First-principles data

Ta$_2$Fe$_3$Si (P6$_3$/mmc) by DFT-r2SCAN -> density ρ 11.71 g/cc, cohesive energy per atom 6.14 eV per atom, total DOS at the Fermi energy 0.978 per eV per atom
hexagonal Y$_2$Co$_{17}$ by DFT-r2SCAN -> enthalpy of formation -0.07 eV per atom
FrRbHfF$_6$ (Cm) by DFT-r2SCAN -> average volume per atom 22.7 Å³ per atom
KSb$_2$F$_{11}$ (P$\bar{1}$) by DD-r²SCANH with spin-orbit coupling -> minimum direct energy gap less the fundamental gap with the dielectric-dependent hybrid DD-r²SCANH 0.08 eV
Ni$_7$O$_8$ (Fm$\bar{3}$m), transition: Néel by r²SCAN+U fit to orders, mean field -> mean-field T_N from exchange constants fitted to magnetic orderings 426 K
GaAsO4 (I41md) by DFT-r2SCAN -> net magnetic moment μ 0.00 μB per atom
Na$_2$CaPbO$_4$ (C2/m) by DFT-r2SCAN -> density ρ 5.54 g/cc, energy relative to competing phases 19 meV/atom, cohesive energy per atom 4.21 eV per atom
LiInSi$_2$Se$_6$ (Fdd2) by r²SCAN+rVV10 -> average volume per atom 26.4 Å³ per atom
LiGdSe$_2$ (R$\bar{3}$m) by DFT-r2SCAN -> net magnetic moment μ 0.00 μB per atom
Cu$_7$PbSn (P4/nmm) by DFT-PBE -> enthalpy of formation 0.03 eV per atom
ZrTaNbB$_4$ (Imm2) by DFT-PBE -> enthalpy of formation -0.88 eV per atom
LaAu$_5$O$_8$ (I$\bar{4}$) by DFT-r2SCAN -> net magnetic moment μ 0.00 μB per atom
Ni$_2$AlO$_2$(BO$_3$) (Pbam) by r²SCAN+U -> max. atomic moment 1.69 μ_B, saturation magnetic polarisation J$_s$ 0.00 T, energy of the lowest non-ferromagnetic order relative to the ferromagnetic state -6 meV per magnetic atom
Fe$_2$RhPt$_4$Cu (P4mm) by DFT-r2SCAN -> average volume per atom 14.0 Å³ per atom
Cu$_2$PO$_4$ (I$\bar{4}$2m) by vdW-DF3-opt2 -> energy required to liberate one O$_2$ molecule 3.20 eV per molecule
MnB2O4 (P21), double counting: following, kelvin: 600 by PBEsol+DMFT at 600 K -> magnetic-ion character at the poorer band edge in DMFT, set to 0 if gapless or if a wide band determines the gap 0.0 %, DMFT lasting moment m averaged over the Mn sites 4.9 μ_B
Er$_2$Pd$_5$In (P4/mmm) by DFT-r2SCAN -> enthalpy of formation -0.84 eV per atom
Re$_2$P (Pnma) by DFT-r2SCAN -> average volume per atom 13.6 Å³ per atom [measured: volume = 13.62 Å³/atom (diffraction)]
elpasolite Rb$_2$KHoF$_6$ (Fm$\bar{3}$m) by DFT-r2SCAN -> average volume per atom 20.1 Å³ per atom
KCrMoF$_7$ (P2$_1$/m) by DFT-PBE -> enthalpy of formation -2.51 eV per atom
ScCrB$_4$ (Cmmm) by DFT-r2SCAN -> net magnetic moment μ 0.00 μB per atom
Fe$_3$MoO$_6$ (R$\bar{3}$) by r²SCAN+U -> average volume per atom 10.6 Å³ per atom
Li$_3$AgGe (P6$_3$/mmc) by r²SCAN+rVV10 -> enthalpy of formation -0.21 eV per atom
Ba$_5$SrSi$_2$O$_{10}$ (Fmm2) by DFT-r2SCAN -> average volume per atom 16.3 Å³ per atom